First-principles data

Compound; Symmetry; System; Method; Theoretical band gap [eV]; expt.
SiC; P6_3mc; +1% (0001) biaxial strain, out-of-plane dimension fixed; PBE; 1.9; "unstrained SiC (3C): band gap 2.3 eV (indirect; same value listed for 0 K and room temperature)"
CrNbCSi; R3m; P = 4.5 GPa; LAK; 0.0; -
Ti3Ta3C4N2; P4mm; applied [110]–[001] shear of +1.2%; optB88-vdW; 0.0; -
NbOCl3; P4_2/mnm; under biaxial strain of -3.6% in the (001) plane; rev-vdW-DF2; 2.3; -
AlNO4; P3_121; -; HSE06@PBE; 7.8; -
WGeSi; Cm; -4.5% uniaxial deformation along [010]; MS2; 0.0; -
Ba2BiTaO6; C2/m; -1.5% biaxial strain in the (100) plane; PBEsol; 2.3; Ba2BiTaO6 (R-3): band gap 3.2 eV (film, 40 nm, optical absorption)
BaSrZr2O6; Pmm2; under biaxial strain of -0.75% in the (001) plane; HSEsol; 4.8; -
LaNdH6; R-3m; -; r2SCAN; 0.0; -
CrMoO6; P4/mmm; at 7.5 GPa; PBE; 0.0; -
BaSrO2; R-3m; P2/m atomic arrangement; B3LYP; 4.3; -
Ga2AlN3; Cmc2_1; -; PBEsol; 2.6; Ga2AlN3 (alloy, P63mc): band gap 4.09 eV (film, photoluminescence peak)